Formula & Symmetry & System & experimental value & Method & Calculated minimum vertical band gap [eV] \\
\hline
InAlO3 & Cm & - & - & rSCAN & 2.430 \\
cubic BaCl2 & Fm-3m & ε_[001] = +1.5%, uniaxial & - & PBEsol & 5.466 \\
BiSbSe3 & - & atomically thin sheet & - & PBE & 1.088 \\
PbAs2S2Te2 & R-3m & - & - & LDA (VWN) & 0.316 \\
ordered Mg0.25Zn0.75O & P3m1 & - & Mg0.25Zn0.75O (alloy, wurtzite, P63mc): band gap = 3.8 eV (film, 300 K, optical absorption) & PBEsol & 1.106 \\
pyrochlore Cd2Ta2O7 & - & ε_biax = +1.5% in the (001) plane & - & HSE06@PBE & 3.922 \\
ZrSi2N4 & Pm & - & - & PBE0 & 4.187 \\
In2Ga2P3As & Pmm2 & ε_[100] = +1%, uniaxial & - & HSE06@PBE & 1.346 \\